## BaCrO3 (space group P63/mmc)
r²SCAN+rVV10 results
V/N: 13.5 Å^3/atom

## MoCrO4 (space group P-421m)
r²SCAN+U results
V/N: 10.6 Å^3/atom

## ZnTl2Br4 (space group P21)
r²SCAN+rVV10 results
V/N: 31.7 Å^3/atom

## Tl2HfF6 (space group C2/c)
r²SCAN+rVV10 results
V/N: 15.3 Å^3/atom

## AlMnLiF6 (space group P312)
r²SCAN+U results
V/N: 10.6 Å^3/atom

## silver iodate (space group P212121)
r²SCAN results
V/N: 15.8 Å^3/atom
expt.: AgIO3 (Pca21): volume = 15.94 Å³/atom (diffraction)

## TaTbB4 (space group P6/mmm)
GGA-PBE results
V/N: 10.4 Å^3/atom

## Co15Ta2Y2 (space group R-3m)
r²SCAN results
V/N: 13.2 Å^3/atom

## VNb2C2 (space group R-3m)
r²SCAN results
V/N: 12.0 Å^3/atom

## Rb2LuCl5 (space group C2/m)
GGA-PBE results
V/N: 35.2 Å^3/atom

## double perovskite WMnCa2O6
HSE results
V/N: 12.0 Å^3/atom

## SnLaAsP (space group P4/nmm), without spin polarization
r²SCAN results
V/N: 27.3 Å^3/atom

## FeMn4Sb4As (space group C2/c)
r²SCAN results
V/N: 20.3 Å^3/atom

## CoRbTe2 (space group P-1)
r²SCAN+rVV10 results
V/N: 32.0 Å^3/atom

## TcCrFeMnO6 (space group R3)
r²SCAN+U results
V/N: 10.6 Å^3/atom

## PdRuTi2 (space group Fm-3m)
GGA-PBE results
V/N: 15.3 Å^3/atom